triclinic Zr10N8H (P-1, no. 2) was studied in DFT-r2SCAN, where its net magnetization equals 0.0 Bohr magnetons per atom.
rhombohedral FeRh36Sn23 (R3, no. 146) was studied in DFT-r2SCAN (remark: the magnetic order is undecided), where its net magnetization equals 0.1 Bohr magnetons per atom.
Within DFT-r2SCAN, monoclinic Cu2MnTe3 (P2_1/m, no. 11) is found to have a net magnetization of 0.6 Bohr magnetons per atom.
Mn15SnO4F24 (Cm) was studied in r2SCAN+U (remark: the magnetic order is undecided), where its net magnetization equals 0.1 Bohr magnetons per atom.
Within DFT-r2SCAN, Gd2PdAl3 (P21/m) (remark: the magnetic order is undecided) is found to have a net magnetization of 0.0 Bohr magnetons per atom.
Within DFT-r2SCAN, orthorhombic Pd3Bi2As (Cmc2_1, no. 36) is found to have a net magnetization of 0.0 Bohr magnetons per atom.
Within DFT-r2SCAN, tetragonal NaMgN (P4/nmm, no. 129) is found to have a net magnetization of 0.0 Bohr magnetons per atom.
tetragonal RuNbO4 (I4_1md, no. 109) was studied in r2SCAN+rVV10, where its net magnetization equals 0.2 Bohr magnetons per atom.
Within DFT-r2SCAN, monoclinic Sm2GaGe (P2_1/m, no. 11) (remark: 4f moments left out; the magnetic order is undecided) is found to have a net magnetization of 0.2 Bohr magnetons per atom.
TcCo5In2 (I4/mmm) was studied in DFT-r2SCAN, where its net magnetization equals 1.2 Bohr magnetons per atom.
Within DFT (LDA), HoGeSi (Cmcm) (remark: 4f moments left out) is found to have a net magnetization of 0.0 Bohr magnetons per atom.
SrAu5 (P6/mmm) was studied in DFT-r2SCAN, where its net magnetization equals 0.0 Bohr magnetons per atom.
tetragonal BeCdSn2P4 (I-4, no. 82) was studied in DFT-r2SCAN, where its net magnetization equals 0.0 Bohr magnetons per atom.
monoclinic Ca3CoRhO6 (C2/c, no. 15) was studied in r2SCAN+U (remark: the magnetic order is undecided), where its net magnetization equals 0.0 Bohr magnetons per atom. Experiment gives Ca3CoRhO6 (R-3c) a saturation moment per atom of 0.3636 μB (in a saturating field, field-induced saturation magnetisation).
Within HSE06+D3, hexagonal AlSe (P6_3/mmc, no. 194) is found to have a net magnetization of 0.0 Bohr magnetons per atom.
rhombohedral La3BiO6 (R-3, no. 148) was studied in r2SCANh, where its net magnetization equals 0.0 Bohr magnetons per atom.
orthorhombic ZrTiC (Imma, no. 74) was studied in DFT-r2SCAN, where its net magnetization equals 0.0 Bohr magnetons per atom.
triclinic Ag16TiGe7O24 (P1, no. 1) was studied in DFT-HSE06, where its net magnetization equals 0.0 Bohr magnetons per atom.
Within r2SCAN+rVV10, Ba3SnP3 (P21/c) is found to have a net magnetization of 0.0 Bohr magnetons per atom.
tetragonal Y2Rh2In (P4/mbm, no. 127) was studied in DFT-r2SCAN, where its net magnetization equals 0.0 Bohr magnetons per atom.
Within DFT-r2SCAN, tetragonal Nb4ZnSi (P4/mcc, no. 124) is found to have a net magnetization of 0.0 Bohr magnetons per atom.
Within r2SCAN+rVV10, tetragonal LaTa2Ge2 (I4/mmm, no. 139) is found to have a net magnetization of 0.0 Bohr magnetons per atom.
Within r2SCANh, triclinic YBi7Ti16O44 (P1, no. 1) is found to have a net magnetization of 0.0 Bohr magnetons per atom.
tetragonal Pd4Cu5Al (P4/mmm, no. 123) was studied in DFT-r2SCAN, where its net magnetization equals 0.0 Bohr magnetons per atom.
tetragonal Sn4Se4Br (I4/m, no. 87) was studied in r2SCAN+rVV10, where its net magnetization equals 0.0 Bohr magnetons per atom.
tetragonal Ag4TeS5 (I4/m, no. 87) was studied in r2SCANh, where its net magnetization equals 0.0 Bohr magnetons per atom.
Within r2SCANh, HfTi7(CO3)16 (P-1) is found to have a net magnetization of 0.0 Bohr magnetons per atom.
Within HSE06+D3, triclinic As8Te3S9 (P-1, no. 2) is found to have a net magnetization of 0.0 Bohr magnetons per atom.
Sc2BiSe (P-6m2) was studied in r2SCAN+rVV10, where its net magnetization equals 0.0 Bohr magnetons per atom.
Within r2SCAN+rVV10, Tl6PbI8 (Fm-3m) is found to have a net magnetization of 0.0 Bohr magnetons per atom.
Within r2SCAN+U+rVV10, cubic In3CrO6 (Ia-3, no. 206) is found to have a net magnetization of 0.0 Bohr magnetons per atom.
Within r2SCANh, tetragonal Ba7CaCu16O16 (I-42m, no. 121) is found to have a net magnetization of 0.0 Bohr magnetons per atom.